DFT results

| formula | space group | case | theory | remark | computed lowest direct bandgap [eV] | observed |
|---|---|---|---|---|---|---|
| (0 0 1)-oriented InGaAlN₃ surface | P2₁ | film thickness 9.8 Å | HSE06@PBE | - | 2.916 | - |
| ZnP₂O₆ (zinc metaphosphate) | C2/c | (0 0 1) face, film thickness 7.1 Å | PW91 | - | 2.066 | - |
| (1 0 0)-oriented θ-aluminum oxide surface | C2/m | film thickness 17.4 Å | PBE0@PBE | - | 6.997 | bulk Al2O3 (α (corundum), R-3c): band gap 9.0 eV (approximate value) |
| Janus SnSSe | P3m1 | sheet, 1 layer | revTPSS | - | 1.478 | - |
| PtS₂ (platinum(IV) sulfide) | P3̄m1 | two-dimensional structure, number of layers: 3 | rSCAN | - | 1.228 | - |
| MgBrI | P3m1 | sheet, 3 layers | WC | - | 3.226 | - |
| (112̄0)-oriented Cu₂GaAlO₄ surface | P3̄m1 | film thickness 4.4 Å | r²SCAN+D3(BJ)-ATM | - | 1.140 | - |
| (112̄0)-oriented Y₂ScGaN₄ surface | R3m | film thickness 8.2 Å | HSE06+D3(BJ) | - | 1.675 | - |
| Bi₅SbTe₉ | Cm | two-dimensional structure, 1 monolayer | DFT-LDA | - | 1.092 | - |
| (0 1 0)-oriented GeSiO₄ surface | Pc | film thickness 7.1 Å | PBE0@PBE | - | 5.728 | - |
| CsCl (cesium chloride) | Pm3̄m | (1 1 0) face, film thickness 8.4 Å | HSE06@PBE | - | 5.631 | bulk CsCl (Pm-3m): band gap 8.3 eV |
| WMoTe4 | C2/m | sheet, 1 layer | rev-vdW-DF2 | - | 1.111 | - |
| 6H-ZnS | P63mc | - | DFT-LDA | - | 2.137 | band gap 3.84 eV (6H) |
| (0 0 1)-oriented KSbS₂ surface | C2/c | film thickness 8.9 Å | HSE06@PBE | - | 2.169 | bulk KSbS2 (C2/c): band gap 1.67 eV (polycrystal, 300 K, database entry flagged as not calculated) |
| epsilon-indium monoselenide | - | two-dimensional structure, number of layers: 3 | HSE06@PBE | - | 1.381 | InSe (P-6m2): optical gap 1.9 eV (film, 2 layers, 300 K, photoluminescence) |
| (112̄0)-oriented rhombohedral LN surface | R3c | film thickness 10.4 Å | HSE06@PBE | - | 5.039 | bulk LiNbO3 (R3c): smallest direct gap 4.12 eV (optical absorption) |
| delta-GaSe | P63mc | sheet, 3 layers | PBE0@PBE | - | 2.796 | GaSe (P63mc): band gap 2.3 eV (film, 3 layers, 77 K, scanning tunnelling spectroscopy) |
| wurtzite CdSe | P63mc | (10-10) surface, 11.4 Å film | HSE06 hybrid DFT | - | 2.032 | bulk CdSe (P63mc): band gap 1.8 eV (295 K) |
| (112̄0)-oriented GeSi₂C₂Sn surface | P3m1 | film thickness 3.5 Å | DFT (PBE) | - | 0.923 | - |
| Cd3Se2S | Cmc21 | (010) surface, 11.0 Å film | HSE06@PBE | - | 2.042 | - |
| MoAsF | R3m | sheet, 1 layer | HSE03 | - | 2.004 | - |
| (0 1 0)-oriented B₂NAs surface | C2/m | film thickness 5.3 Å | DFT (PBEsol) | doubtful: the gap is so narrow that the bands may be crossed or inverted | 0.447 | - |
| thortveitite-type magnesium pyroarsenate | C2/m | - | DFT (PBE) | - | 3.419 | - |
| (112̄0)-oriented AuAgI₂ surface | R3m | film thickness 9.1 Å | DFT (PBE) | doubtful: the cells may differ in a second way, such as a distortion that only some of them made, so their differences needn't come from the stated change | 1.907 | - |